[rev-vdW-DF2] Rb2Pd3S4 [Fddd]: theoretical smallest direct gap = 1.240 eV
[SevenNet-l3i5 (machine-learned potential)] rock-salt HfN [Fm-3m] (remark: without LO-TO splitting): highest Γ-point phonon frequency = 439 cm-1
[r2SCAN] Cs2RbVO3 [P21/c]: magnetization M = 0.00 μB per atom
[PBE] HgCdTe2 [P3m1, #156], under 1 GPa pressure (remark: doubtful: the gap is so narrow that the bands may be crossed or inverted): theoretical smallest direct gap = 0.048 eV
[PBEsol] PbNi2ZrCa [Cmmm, #65], under 2 GPa pressure: lattice parameter along the a axis = 9.935 Å, lattice parameter b = 10.48 Å, c = 3.479 Å, ρ_calc = 8.357 g cm⁻³, mean nearest-neighbor separation = 2.660 Å, mean bond length between the Ni site and its 9 nearest neighbours = 2.753 Å
[PET-OMat-S (machine-learned potential)] RuMo [P-3m1, #164]: mean atomic volume = 14.9 Å3/atom
[r2SCAN] NbTa3C4 [Pm-3m, #221]: total DOS at the Fermi energy = 0.333 states/eV per atom
[PBEsol] PdNi3In2 [P-6m2], -1% biaxial strain in the (0001) plane: lattice parameter along the a axis = 4.994 Å, c = 4.334 Å, ρ_calc = 9.085 g cm⁻³, mean nearest-neighbor separation = 2.518 Å, minimum distance from In to its nearest neighbors = 2.497 Å, distance from indium to the furthest atom in its first coordination sphere = 2.883 Å
[SevenNet-0 (machine-learned potential)] ZrHf3O8 [P2/m]: formation energy per atom = -3.51 eV/atom
[PBE+U] FeLiS2O8 [C2/m, #12], under 4 GPa pressure: highest spin moment of any atom = 4.252 μ_B [lab value: FeLiS2O8 (P21/c) at ambient pressure: ordered moment = 4.33 μB (for Fe, 1.85 K, neutron powder diffraction)]
[rev-vdW-DF2] CdI2-type FeBr2: softest optical mode frequency at q = 0 (negative if unstable) = 91.94 cm-1
[MACE-MPA-0 (machine-learned potential)] Ir2CoNi5Si8 [Pm]: incompressibility = 172 GPa